DFT results

According to AM05, TaSiCSn (Pmm2) has a density of states N(E) averaged over approximately E_F ± 0.2 eV of 0.579 states/eV per atom and a mean Fermi speed of 3.482 10⁵ m/s. According to GGA-PBEsol, Ti2Ga (P63/mmc) (at 5 GPa) has an average volume per atom of 15.1 Å³ per atom. In experiments on Ti2Ga (P63/mmc) at ambient pressure, the volume is 16.15 Å³/atom (diffraction).